Simulation summary

formula	space group	functional	remark	result	observed
CdMgTe2	P3m1, No. 156	r2SCAN and r2SCAN+rVV10	-	optical dielectric constant 6.02; vibrational part of the static dielectric constant 2.57; optical index n 2.45; double refraction 0.003; normal-incidence reflectivity from ε_∞ 0.177; electronic polarizability α_e 20.3 Å³ per formula unit	-
MgSrSi2P4	I-4, No. 82	HSE06	-	optical dielectric constant 8.59; optical index n 2.93; double refraction 0.167; normal-incidence reflectivity from ε_∞ 0.241; electronic polarizability α_e 29.7 Å³ per formula unit	-
Cd2SeS	P-4m2, No. 115	HSE06	-	optical dielectric constant 5.62; optical index n 2.37; double refraction 0.003; normal-incidence reflectivity from ε_∞ 0.165; electronic polarizability α_e 15.4 Å³ per formula unit	Cd2SeS (alloy, P63mc): refractive index = 2.35 (film, transmission)
Ge4Te3S	P2/c	r2SCAN and r2SCAN+rVV10	has imaginary modes	optical dielectric constant 43.2; optical index n 6.57; double refraction 2.015; normal-incidence reflectivity from ε_∞ 0.542; electronic polarizability α_e 45.8 Å³ per formula unit; highest infrared-active longitudinal optical mode frequency 259 cm⁻¹	-
Ba8Sb4OF2	I4/mmm, No. 139	HSE06	-	optical dielectric constant 7.14; optical index n 2.67; double refraction 0.115; normal-incidence reflectivity from ε_∞ 0.207; electronic polarizability α_e 81.8 Å³ per formula unit	-
Rb2P2S6	Immm	r2SCAN and r2SCAN+rVV10	-	optical dielectric constant 3.85; vibrational part of the static dielectric constant 2.06; optical index n 1.96; double refraction 0.225; normal-incidence reflectivity from ε_∞ 0.106; electronic polarizability α_e 31.0 Å³ per formula unit	-
sulfur (S)	P3_221, No. 154	r2SCAN and r2SCAN+rVV10	-	optical dielectric constant 5.49; vibrational part of the static dielectric constant 0.06; optical index n 2.34; double refraction 0.895; normal-incidence reflectivity from ε_∞ 0.161; electronic polarizability α_e 3.41 Å³ per formula unit	S (orthorhombic, Fddd): refractive index = 2.04 (at 589 nm, single value); S (rhombic, Fddd): size of the birefringence = 0.29 (at 589 nm)
FeMo2S4	C2/c	HSE06	-	optical dielectric constant 14.0; optical index n 3.74; double refraction 1.120; normal-incidence reflectivity from ε_∞ 0.335; electronic polarizability α_e 22.4 Å³ per formula unit	-
Co2SiP4O14	C2/c, No. 15	HSE06	-	optical dielectric constant 2.63; optical index n 1.62; double refraction 0.021; normal-incidence reflectivity from ε_∞ 0.056; electronic polarizability α_e 21.1 Å³ per formula unit	-
TiZr3S8	R-3m, No. 166	r2SCAN and r2SCAN+rVV10	-	optical dielectric constant 8.93; vibrational part of the static dielectric constant 49.4; optical index n 2.99; double refraction 1.084; normal-incidence reflectivity from ε_∞ 0.249; electronic polarizability α_e 46.9 Å³ per formula unit	-
MgGa2O4	P4122	HSE06	-	optical dielectric constant 3.43; optical index n 1.85; double refraction 0.001; normal-incidence reflectivity from ε_∞ 0.089; electronic polarizability α_e 7.55 Å³ per formula unit	MgGa2O4 (spinel, Fd-3m): refractive index = 2 (single crystal, at 300 nm, ellipsometry)
Al2AuAgTe4	I-4, No. 82	HSE06	-	optical dielectric constant 8.18; optical index n 2.86; double refraction 0.042; normal-incidence reflectivity from ε_∞ 0.232; electronic polarizability α_e 40.3 Å³ per formula unit	-